Computed values

- TiYAl2O6 (P4/mmm, #123): r²SCAN density of states within about 0.2 eV of the Fermi level 0.131 states/eV per atom, spin polarisation near the Fermi level 100 %, largest spin moment on one atom 1.003 μB
- TiSSe, sheet: GGA-PBEsol density of states within about 0.2 eV of the Fermi level 0.251 states/eV per atom
- Sr2NbSnO6 (P4/mmm, #123): GGA-PBE density of states within about 0.2 eV of the Fermi level 0.397 states/eV per atom
- PdHfO3 (R-3), +2% uniaxial strain along [0001]: r²SCAN density of states within about 0.2 eV of the Fermi level 1.041 states/eV per atom, energy relative to the unstrained cell 1.924 meV/atom, uniaxial stress, positive in tension 2.552 GPa
- zinc-blende TaN: LDA density of states within about 0.2 eV of the Fermi level 0.621 states/eV per atom, mean Fermi velocity 3.980 10⁵ m/s
- TaNb2C3 (P-6m2, #187), constrained to the TaNb2N3 lattice: GGA-PBEsol density of states within about 0.2 eV of the Fermi level 0.741 states/eV per atom
- NbZrTi2Si4 (Pmmm, #47): GGA-PBEsol density of states within about 0.2 eV of the Fermi level 0.543 states/eV per atom
- Mo2N (R-3m, #166): GGA-PBE density of states within about 0.2 eV of the Fermi level 0.568 states/eV per atom, mean Fermi velocity 4.112 10⁵ m/s
- SiSn (I-4m2): r²SCAN density of states within about 0.2 eV of the Fermi level 0.376 states/eV per atom, mean Fermi velocity 12.88 10⁵ m/s
- tetragonal LaC2 (I4/mmm), at 2 GPa: r2SCAN+D4 density of states within about 0.2 eV of the Fermi level 0.317 states/eV per atom, mean Fermi velocity 7.704 10⁵ m/s
- CoAgAl (F-43m, #216): GGA-PBEsol (remark: not the ground state) density of states within about 0.2 eV of the Fermi level 1.671 states/eV per atom, mean Fermi velocity 1.876 10⁵ m/s, spin polarisation near the Fermi level -70.29 %, largest spin moment on one atom 1.221 μB
- NiCuAl3 (P3m1, #156): GGA-PBEsol density of states within about 0.2 eV of the Fermi level 0.199 states/eV per atom
- TaMoS3Se (P3m1, #156), biaxial ε∥ = +0.8%, (0001) plane: rev-vdW-DF2 density of states within about 0.2 eV of the Fermi level 0.422 states/eV per atom, energy relative to the unstrained cell 1.718 meV/atom, mean in-plane stress, positive in tension 1.935 GPa
- NaHg2 (P6/mmm): GGA-PBE density of states within about 0.2 eV of the Fermi level 0.315 states/eV per atom, Drude plasma energy (mean over directions) 6.918 eV, Drude plasma energy (in the basal plane) 6.226 eV, Drude plasma energy (along c) 8.128 eV, resistivity times mean free path, ρλ (mean over directions) 12.57 10⁻¹⁶ Ω m², resistivity times mean free path, ρλ (in the basal plane) 14.48 10⁻¹⁶ Ω m²
- HfZrN2 (P4/mmm, #123), biaxial ε∥ = +0.8%, (001) plane: r²SCAN density of states within about 0.2 eV of the Fermi level 0.309 states/eV per atom, mean Fermi velocity 10.15 10⁵ m/s, energy relative to the unstrained cell 2.669 meV/atom, mean in-plane stress, positive in tension 4.792 GPa
- TiMoCoAl (Pmmm, #47), biaxial ε∥ = -3%, (010) plane: WC density of states within about 0.2 eV of the Fermi level 1.025 states/eV per atom, mean Fermi velocity 3.022 10⁵ m/s, energy relative to the unstrained cell 26.49 meV/atom, mean in-plane stress, positive in tension -10.41 GPa
- Lu6ZnInC2 (P4/mmm, #123): revPBE density of states within about 0.2 eV of the Fermi level 0.674 states/eV per atom
- Ba2Ru2N3F3 (Fmm2, #42), under uniaxial strain of +1.6% in the [100] direction, other dimensions fixed: GGA-PBE density of states within about 0.2 eV of the Fermi level 0.186 states/eV per atom, energy relative to the unstrained cell 0.797 meV/atom, uniaxial stress, positive in tension 1.056 GPa
- BaCd2Sb2 (P-3m1, #164): revTPSS density of states within about 0.2 eV of the Fermi level 0.030 states/eV per atom
- LaNi2SnPb (I4mm, #107): LDA density of states within about 0.2 eV of the Fermi level 0.819 states/eV per atom
- CrNbC (P2/m, #10): LDA density of states within about 0.2 eV of the Fermi level 0.646 states/eV per atom
- CuGaTe2 (I4_1/amd, #141): GGA-PBEsol density of states within about 0.2 eV of the Fermi level 0.519 states/eV per atom, shear modulus (Hill average) 32.86 GPa, Young's modulus (Hill average) 85.30 GPa, energy relative to the I-42d structure 152.0 meV/atom, Poisson's ratio (Hill average) 0.298, longitudinal speed of sound in a polycrystal 3.935 km/s [experiment: CuGaTe2 (I-42d): longitudinal speed of sound = 3.98 km/s (roughly, by ultrasonic pulses); CuGaTe2 (chalcopyrite, I-42d): Young's modulus = 60.4 GPa (ultrasound)]
- PtPb (P63/mmc), +1% biaxial strain in the (10-10) plane, other dimensions held: GGA-PBEsol density of states within about 0.2 eV of the Fermi level 0.503 states/eV per atom, mean Fermi velocity 7.695 10⁵ m/s, energy relative to the unstrained cell 2.816 meV/atom, mean in-plane stress, positive in tension 2.482 GPa
- Sn6PbSi3 (Cm, #8), -1.5% uniaxial deformation along [100]: GGA-PBEsol density of states within about 0.2 eV of the Fermi level 0.043 states/eV per atom, energy relative to the unstrained cell 1.696 meV/atom, uniaxial stress, positive in tension -1.210 GPa
- Mn2AuAl (Pmmm, #47), biaxial ε∥ = -0.75%, (001) plane: GGA-PBEsol density of states within about 0.2 eV of the Fermi level 0.812 states/eV per atom, mean Fermi velocity 3.048 10⁵ m/s, spin polarisation near the Fermi level -45.47 %, largest spin moment on one atom 2.881 μB, energy relative to the unstrained cell 1.152 meV/atom, mean in-plane stress, positive in tension -1.601 GPa
- LaAgV2O6 (P4/mmm, #123), pressurized to 4 GPa: GGA-PBEsol density of states within about 0.2 eV of the Fermi level 0.352 states/eV per atom, spin polarisation near the Fermi level 17.25 %, largest spin moment on one atom 0.639 μB
- InAl5 (P2/m, #10): GGA-PBE (remark: doubtful: the k-mesh, or the interpolation on it, may be too coarse) density of states within about 0.2 eV of the Fermi level 0.367 states/eV per atom
- B2 FeCo (Pm-3m, #221): r²SCAN density of states within about 0.2 eV of the Fermi level 0.346 states/eV per atom, mean Fermi velocity 6.612 10⁵ m/s, spin polarisation near the Fermi level -24.49 %, largest spin moment on one atom 3.027 μB [experiment: ordered moment = 2.9 μB (for Fe)]
- PtCu6 (R-3m, #166), pressurized to 10 GPa: r²SCAN density of states within about 0.2 eV of the Fermi level 0.301 states/eV per atom
- Ta3NbC4 (Pmm2, #25), +1.5% uniaxial deformation along [001]: GGA-PBE density of states within about 0.2 eV of the Fermi level 0.857 states/eV per atom, energy relative to the unstrained cell 3.466 meV/atom, uniaxial stress, positive in tension 6.414 GPa
- CuNi (R-3m), on the lattice of PdNi: PW91 (remark: doubtful) density of states within about 0.2 eV of the Fermi level 1.037 states/eV per atom, spin polarisation near the Fermi level -48.22 %
- B2 AuY: GGA-PBEsol density of states within about 0.2 eV of the Fermi level 0.607 states/eV per atom, mean Fermi velocity 6.100 10⁵ m/s, shear modulus (Hill average) 32.66 GPa, Young's modulus (Hill average) 88.02 GPa, elastic constant C11 131.6 GPa, elastic constant C12 78.66 GPa